According to r2SCAN+rVV10, Ba(O2)2 [R-3m] has a formation energy from the elements of -1.31 eV atom⁻¹.
At the DFT-r2SCAN level, Ti₃BeGe₄Sb₂ [No. 129] shows a formation energy from the elements of -0.39 eV atom⁻¹.
According to DFT-r2SCAN, the lead magnesium niobium oxide Pb₃Mg₂Nb₄O₁₈ [No. 4] has a formation energy from the elements of -2.28 eV atom⁻¹.
According to DFT-r2SCAN, the tantalum gold nitride Ta₆Au₃N₂ [No. 162] has a formation energy from the elements of -0.55 eV atom⁻¹.
At the DFT-r2SCAN level, the Ca-Ni-Pt compound CaNiPt₄ [No. 187] shows a formation energy from the elements of -0.52 eV atom⁻¹.
At the DFT-r2SCAN level, the lanthanum palladium germanide LaPdGe₂ [No. 63] shows a formation energy from the elements of -0.89 eV atom⁻¹.
At the r2SCANh level, MgSiAs₂ [No. 33] shows a formation energy from the elements of -0.43 eV atom⁻¹.
According to DFT-r2SCAN, Hf3SbN2 [P63/mmc] has a formation energy from the elements of -1.28 eV atom⁻¹.
According to r2SCAN+rVV10, SnF₂·H₂O [No. 8] has a formation energy from the elements of -1.74 eV atom⁻¹.
At the r2SCAN+rVV10 level, the cadmium zinc tin nitride CdZn₂Sn₃N₆ [No. 33] shows a formation energy from the elements of -0.07 eV atom⁻¹.
At the DFT-r2SCAN level, Na₃Al₂(PO₄)₃ [No. 230] shows a formation energy from the elements of -2.69 eV atom⁻¹.
At the r2SCAN+rVV10 level, the tantalum sulfide Ta₁₄S₂₉ [No. 1] shows a formation energy from the elements of -1.14 eV atom⁻¹.
At the DFT-r2SCAN level, SrCaLaCu2ZnSi3 [P63mc] shows a formation energy from the elements of -0.55 eV atom⁻¹.
At the DFT-r2SCAN level, the tungsten molybdenum gallium silicide W₂MoGaSi₅ [No. 5] shows a formation energy from the elements of -0.28 eV atom⁻¹.
According to r2SCAN+rVV10, the thallium yttrium chloride TlY₂Cl₇ [No. 14] has a formation energy from the elements of -2.43 eV atom⁻¹.
At the DFT-r2SCAN level, the magnesium zinc ruthenium fluoride Mg₁₀Zn₅RuF₃₂ [No. 47] shows a formation energy from the elements of -3.28 eV atom⁻¹.
According to DFT-r2SCAN, LiYGaPN₄ [No. 82] has a formation energy from the elements of -1.09 eV atom⁻¹.
According to DFT-r2SCAN, Ba2YCu4O8 [Cmmm] has a formation energy from the elements of -1.90 eV atom⁻¹.
At the DFT-r2SCAN level, the calcium cadmium zinc fluoride CaCdZn₂F₈ [No. 82] shows a formation energy from the elements of -2.97 eV atom⁻¹.
According to DFT-r2SCAN, the magnesium scandium zirconium nitride MgSc₄ZrN₆ [No. 12] has a formation energy from the elements of -1.99 eV atom⁻¹.
At the DFT-r2SCAN level, Ba3Sr4Ge13 [P21/m] shows a formation energy from the elements of -0.56 eV atom⁻¹.
According to r2SCAN+rVV10, the lanthanum magnesium silicide La₃Mg₂Si₃ [No. 193] has a formation energy from the elements of -0.52 eV atom⁻¹.
According to DFT-r2SCAN, the bismuth thorium tantalum oxide BiTh₂TaO₈ [No. 121] has a formation energy from the elements of -3.22 eV atom⁻¹.
According to r2SCAN+rVV10, GeSi₃C₄ [No. 31] has a formation energy from the elements of -0.15 eV atom⁻¹.
At the DFT-HSE06 level, the rubidium strontium oxide Rb₂SrO₂ [No. 166] shows a formation energy from the elements of -1.55 eV atom⁻¹.
According to DFT-r2SCAN, TaSiTe [P4/nmm] has a formation energy from the elements of -0.42 eV atom⁻¹.
At the DFT-r2SCAN level, YB₃O₆ [No. 4] shows a formation energy from the elements of -2.94 eV atom⁻¹.
At the DFT-r2SCAN level, the thallium zirconium oxide Tl₂ZrO₅ [No. 62] shows a formation energy from the elements of -1.83 eV atom⁻¹.
At the r2SCAN+U+rVV10 level, the potassium molybdenum oxide K₂MoO₄ [No. 227] shows a formation energy from the elements of -2.15 eV atom⁻¹. In experiments on K2MoO4 (C2/m), the formation enthalpy is -1498 kJ/mol (298.15 K).
At the DFT-r2SCAN level, the strontium mercury zirconium oxide Sr₂₃HgZr₄O₃₂ [No. 38] shows a formation energy from the elements of -3.07 eV atom⁻¹.
According to DFT-r2SCAN, the magnesium beryllium fluoride MgBeF₄ [No. 141] has a formation energy from the elements of -3.63 eV atom⁻¹.
According to r2SCAN+rVV10, the Cs-La-Eu compound CsLa₃Eu₂ [No. 164] has a formation energy from the elements of 0.09 eV atom⁻¹.